Simulation summary

Crystal  Symmetry  System  Theory  Remark  Result  measured
1T-titanium(IV) selenide  #164  -  LDA  -  elastic stiffness constant C13 22.14 GPa; elastic stiffness constant C33 71.85 GPa; elastic stiffness constant C44 22.78 GPa; polycrystalline Poisson's ratio ν (Hill average) 0.232  C33 = 39 GPa (trigonal, single crystal, inelastic neutron scattering), C44 = 14.3 GPa (trigonal, single crystal, inelastic neutron scattering)
InGaSSe  P3m1  -  PBE+D3(BJ)  -  lattice parameter a 3.817 Å; c-axis length 16.00 Å; ρ 4.861 g/cm³; mean nearest-neighbor separation 2.505 Å; shortest Se nearest-neighbour distance 2.493 Å; longest center-to-vertex distance in the Se coordination polyhedron 2.611 Å  -
AlGa₃P₃As  #8  -  PBE  -  electron effective mass 0.10 m_0  -
Na2WO4  Cmcm  -  B3LYP  -  calculated band gap E_g 6.3 eV  -
ordered Sc₀.₇₅Ga₀.₂₅N  #65  -  GW (G0W0 from PBE)  -  calculated band gap E_g 1.4 eV  -
MoZr₂N₃  #164  biaxially strained by +1% in the (0001) plane  PBEsol  -  D(E) averaged from about 0.2 eV below to about 0.2 eV above E_F 0.537 states/eV per atom; strain-induced change in total energy 2.188 meV per atom; average of the two in-plane principal stresses (tension taken as positive) 3.091 GPa  -
isoferroplatinum (FePt₃)  -  -  PBE  not the ground state  elastic stiffness constant C11 307.3 GPa; elastic stiffness constant C12 192.9 GPa; elastic stiffness constant C44 117.2 GPa; polycrystalline Poisson's ratio ν (Hill average) 0.331; longitudinal wave velocity of the polycrystalline aggregate 4.429 km s⁻¹; S-wave velocity of the polycrystalline material 2.225 km s⁻¹  -
Sn₃HfO₈  #115  -  PBE  -  cell volume per atom 12 Å³/atom  -
SnSi₂C₃  #156  -  LDA  doubtful: it includes the strain energy of another functional's geometry  ΔE_f 0.7 eV per atom  -
Cu₃Ni  #65  -  PBE  -  D(E) averaged from about 0.2 eV below to about 0.2 eV above E_F 0.528 states/eV per atom; ⟨v_F⟩ 4.766 10⁵ m/s  -
Hg2PF  R3m  at 1.5 GPa  PBEsol  -  D(E) averaged from about 0.2 eV below to about 0.2 eV above E_F 0.207 states/eV per atom  -
CaRbBr₂I  #51  -1.2% uniaxial strain parallel to [001]  PBE  doubtful  directionally averaged hole effective mass (harmonic mean) 1.105 m_0  -
Hf2WTiO8  C2/m  +1.6% biaxial strain in the (010) plane, other dimensions held  PET-MAD-S 1.6 (machine-learned potential)  -  strain-induced change in total energy 8.739 meV per atom; average of the two in-plane principal stresses (tension taken as positive) 7.115 GPa  -
rocksalt scandium mononitride  -  biaxially strained by +4.5% in the (001) plane  SevenNet-0 (machine-learned potential)  without LO-TO splitting  maximum zone-center phonon frequency (no LO-TO splitting) 286 cm^-1  ScN (Fm-3m): highest zone-centre phonon = 340.7 cm⁻¹ (film, spectroscopic ellipsometry)
ordered Sn₀.₁₂₅Si₀.₈₇₅  #146  -  PBE  -  ΔE_f 0.2 eV per atom  -
GaAuMn₆C₂  #123  biaxially strained by +0.5% in the (100) plane  r2SCAN  -  N(E_F) 0.448 states/eV per atom; spin polarization near the Fermi level -13.42 %; max. atomic spin moment m_s 3.042 μB  -